r2SCAN run on NbMoSn4 (I4/mcm), Bi substituting for Sn, 1 in 16 finished: lattice constant a = 6.843 Å, lattice constant c = 11.26 Å, mean distance from the doped site to its 13 nearest neighbours = 3.298 Å, change in volume per atom = 0.646 %
HSE06 run on ZrSi2 (C2/c), zinc at the silicon position (next to 2 Si and 6 Zr), 1 out of 20 finished: density of states within about 0.4 eV of the Fermi level = 0.166 states/eV per atom
WC run on VWO4 (I41md) finished: density of states within about 0.4 eV of the Fermi level = 0.404 states/eV per atom
vdW-DF2 run on CaZn2Sn2 (P4/nmm), neutral tin on the calcium site, supercell size: 30 atoms finished: density of states within about 0.4 eV of the Fermi level = 0.296 states/eV per atom
r2SCAN run on B2 TiRu, lead at the ruthenium position, doped with 12.5% lead finished: density of states within about 0.4 eV of the Fermi level = 0.647 states/eV per atom
LAK run on LaY3Hf4O14 (R-3m) (remark: doubtful: it includes the strain energy of another functional's geometry) finished: energy of formation = -3.97 eV per atom
LDA run on cubic CaGeO3 perovskite finished: shear modulus (Hill average) = 134.3 GPa, Young's modulus (Hill average) = 331.9 GPa, elastic constant C11 = 373.5 GPa, elastic constant C12 = 126.8 GPa, elastic constant C44 = 142.2 GPa, Poisson's ratio (Hill average) = 0.235 [measured: CaGeO3 (Pnma): shear modulus 109.5 GPa (ultrasonic interferometry with synchrotron X-rays)]
vdW-DF-C09 run on Ta5Rh4Pd (P4/mmm), (101) surface, 8.4 Å film (remark: doubtful: it includes the strain energy of another functional's geometry) finished: surface energy = 3.19 J/m²
r²SCAN+D3(BJ) run on Sr3AuSn3 (P-1), neutral vacant strontium site (7-fold site), supercell size: 28 atoms finished: density of states within about 0.4 eV of the Fermi level = 0.371 states/eV per atom
r2SCAN run on Pt3Sn4(0 0 1) surface (C2/m), 10.8 Å thick film finished: surface energy = 0.85 J/m²
LDA run on ordered PbS0.5Te0.25Se0.25, freestanding sheet (remark: doubtful: it includes the strain energy of another functional's geometry) finished: energy of formation = -0.33 eV per atom
rVV10 run on ordered In0.375Ga0.625Se0.5S0.5 (P1), arsenic at the sulfur position (site 2 of 4), 1 out of 8 (remark: doubtful: the moment doesn't fit the electron count, so bands are partly filled on this k-mesh) finished: net spin moment of the cell = 0.539 μB, largest spin moment on one atom = 0.062 μB
PBEsol run on Zr2AuAl2 (P4/mbm) finished: density of states within about 0.4 eV of the Fermi level = 0.435 states/eV per atom
r2SCAN run on Nb3N(1 0 0) surface (Pnma), 8.2 Å thick film finished: surface energy = 2.41 J/m²
HSE06 run on cubic ZrAl3, tantalum at the zirconium position, 1 out of 8 (remark: doubtful: it includes the strain energy of another functional's geometry) finished: substitution energy = 1.43 eV
r2SCAN run on Na2LiScCl6 (R3), neutral vacant sodium site (site 2 of 2), supercell size: 40 atoms finished: net spin moment of the cell = 0.999 μB, largest spin moment on one atom = 0.083 μB
PBEsol run on Ca3Ag3AsSb2 (P-62m) finished: shear modulus (Hill average) = 36.10 GPa, Young's modulus (Hill average) = 90.64 GPa, elastic constant C11 = 107.4 GPa, elastic constant C12 = 38.83 GPa, elastic constant C13 = 39.66 GPa, elastic constant C33 = 105.0 GPa
r²SCAN+D3(BJ) run on YInSe3 (P3m1), antimony at the selenium position (next to 1 In), 1 out of 27 finished: lattice constant a = 4.145 Å, lattice constant c = 9.752 Å, mean distance from the doped site to its nearest neighbour = 2.680 Å, change in volume per atom = 0.885 %
HSE12s run on V5Cr (P63/mmc), (10-10) surface, 4.3 Å film (remark: doubtful: it includes the strain energy of another functional's geometry) finished: surface energy = 2.83 J/m²
EV93 run on Sr4O3F2 (C2/m) finished: calculated smallest direct gap = 3.809 eV
HSE06 run on Na2CdTiO4 (I-4) finished: calculated widest gap near the Fermi level = 4.378 eV, calculated gap between filled and empty levels = 4.378 eV
r²SCAN+D3(BJ) run on HfS2(0 0 1) surface (Fd-3m), 5.1 Å thick film finished: electron affinity = 4.38 eV
r2SCAN run on Ba2CuO3 (Immm), zirconium at the barium position, 1 out of 10 finished: lattice constant a = 3.653 Å, lattice constant b = 4.043 Å, lattice constant c = 13.46 Å, mean distance from the doped site to its 7 nearest neighbours = 2.272 Å, change in volume per atom = -2.637 %
HISS run on Y8InSe4(1 0 1) surface (I4/m), 3.8 Å thick film (remark: doubtful: it includes the strain energy of another functional's geometry) finished: surface energy = 0.99 J/m²